With DFT (PBEsol), we obtain for tantalum nitride in P-62m (uniaxial ε_[0001] = +1.6%, ε⊥ = 0) a mean distance to the nearest neighbour of 2.084 Å, a shortest distance from Ta to its first shell of neighbours of 2.040 Å and a longest distance from Ta to its first shell of neighbours of 2.170 Å.
Calculations on kappa-Co3AlC in Pm-3m with DFT (r2SCAN) (remark: doubtful) yield a density of states within about 0.2 eV of the Fermi level of 0.484 states/eV per atom.
With DFT (PBEsol), we obtain for TiGe in P63/mmc a mean Fermi velocity of 3.068 10⁵ m/s.
With SevenNet-l3i5 (machine-learned potential), we obtain for Co2 Ni3 Si10 in Immm (-3% strain applied along the [100] axis) a volume of 13.0 Å³/atom.
With DFT (r2SCAN), we obtain for Cd1 S1 Se1 Zn1 in Pm (+2% strain applied along the [010] axis) a volume of 24.1 Å³/atom.
With MACE-MPA-0 (machine-learned potential), we obtain for Cu2 Ga1 O4 Sc1 in P-3m1 a bulk modulus of 131 GPa.
Calculations on Nb1 Se8 W3 in Pm with r2SCAN+D3(BJ) yield an energy of formation of -0.60 eV/atom.
In the lab, ZrP (Fm-3m) shows a volume of 18.30 Å³/atom (diffraction). With LAK, we obtain for ZrP in Fm-3m a volume of 19.0 Å³/atom.
With GFN1-xTB (tight binding), we obtain for InGa3O6 in R3 (+2% biaxial strain in the (0001) plane) a volume of 11.3 Å³/atom.
Calculations on Be4 Na1 O7 V1 in P6_3mc with PBE+U yield a net moment of 0.00 μB/atom.
Calculations on high quartz (silica) with DFT (r2SCAN) yield an energy relative to the C2221 structure of 1.73 meV/atom.
Calculations on Sc3GaAlN5 in I4mm (+0.75% biaxial strain in the (001) plane) with DFT (r2SCAN) yield a strain normal to the (001) plane of -0.531 %.
Calculations on Al1 In3 O6 in R3 with RPBE (remark: doubtful: it includes the strain energy of another functional's geometry) yield an energy of formation of -1.65 eV/atom.
With PET-OMat-S (machine-learned potential), we obtain for Nb1 P2 Ta1 in P-6m2 an energy of formation of -0.96 eV/atom.
With DFT (PBE), we obtain for S7 Se1 Sn4 in R3m (+1% strain applied along the [0001] axis) a volume of 25.0 Å³/atom.
In the lab, unstrained CdTe (F-43m) shows a volume of 34.01 Å³/atom (diffraction). Calculations on zinc-blende cadmium telluride (-2.4% strain applied along the [110] axis) with DFT (PBE) yield a volume of 35.5 Å³/atom.
With WC, we obtain for CsCl-type TiZn (biaxially strained by +1.6% in the (001) plane, cell otherwise fixed) a lowest optical phonon at the zone centre (negative if imaginary) of 233.7 cm⁻¹.
Calculations on Hf2 S8 Ti1 Zr1 in I-4 with SevenNet-l3i5 (machine-learned potential) yield a volume of 20.5 Å³/atom.
Calculations on titanium disulfide in P-3m1 (+3% equibiaxial strain in (0001)) with PBE+D3(BJ) yield a lowest optical phonon at the zone centre (negative if imaginary) of 137.4 cm⁻¹.
Calculations on Co1 Ru3 in Pmm2 with DFT (PBEsol) yield a volume of 12.6 Å³/atom.
Calculations on Al2 As1 P1 in P3m1 with DFT (PBE) yield an elastic Debye temperature of 441.1 K.
Calculations on Ge4 Pd1 Pt3 in Pm with DFT (PBE) yield a lattice constant a of 5.822 Å, a lattice constant b of 3.712 Å, a lattice constant c of 6.213 Å, a density of 12.15 g/cm³, a mean distance to the nearest neighbour of 2.513 Å and a β of the conventional cell of 90.08 °.
Calculations on Ga4TeSeS2 in P3m1 with PBEsol+D3(BJ) yield a volume of 22.9 Å³/atom.
With SevenNet-l3i5 (machine-learned potential), we obtain for Al2 C4 Cr3 Ti3 in P-3m1 (remark: without LO-TO splitting) a top optical phonon of 664 cm-1.
With PW91, we obtain for TaMo3 in P4/mmm a density of states within about 0.2 eV of the Fermi level of 0.498 states/eV per atom.
Calculations on Fe1 La1 O6 Sc2 in I-42m with DFT (PBEsol) (remark: not the ground state) yield a volume of 12.0 Å³/atom.
With DFT (r2SCAN), we obtain for Ca1 Cd2 in P6/mmm a density of 5.664 g/cm³, a mean distance to the nearest neighbour of 3.043 Å, a lattice constant a of 4.966 Å, a lattice constant c of 3.637 Å and a mean distance from the Cd site to its 10 nearest neighbours of 3.261 Å.
With PET-OMat-S+D3(BJ) (machine-learned potential), we obtain for zinc-blende indium phosphide (+1.6% strain applied along the [001] axis) a lowest optical phonon at the zone centre (negative if imaginary) of 293.4 cm⁻¹.
Calculations on SiS2-type beryllium chloride (+2% equibiaxial strain in (100)) with DFT (LDA) yield a mean electron mass of 0.59 m_e.
Calculations on zinc-blende lead telluride with DFT (PBEsol) (remark: doubtful: it includes the strain energy of another functional's geometry) yield an energy relative to the rocksalt structure of 278.5 meV/atom.
With MACE-MPA-0+D3(BJ) (machine-learned potential), we obtain for cuprous oxide in Pn-3m (-1.5% strain applied along the [111] axis) an energy relative to the unstrained cell of 0.087 meV/atom and a uniaxial stress, positive in tension of -0.143 GPa.
When ZrN (B1, Fm-3m) at ambient pressure is measured, the Debye temperature is 515 K (calorimetric, computed per mole of metal atoms, not per mole of all atoms, low-temperature specific heat). Calculations on zirconium nitride in Fm-3m (under 9 GPa pressure) with PET-OMAD-S (machine-learned potential) yield a longitudinal speed of sound in a polycrystal of 7.880 km/s, a transverse speed of sound in a polycrystal of 4.378 km/s and an elastic Debye temperature of 645.4 K.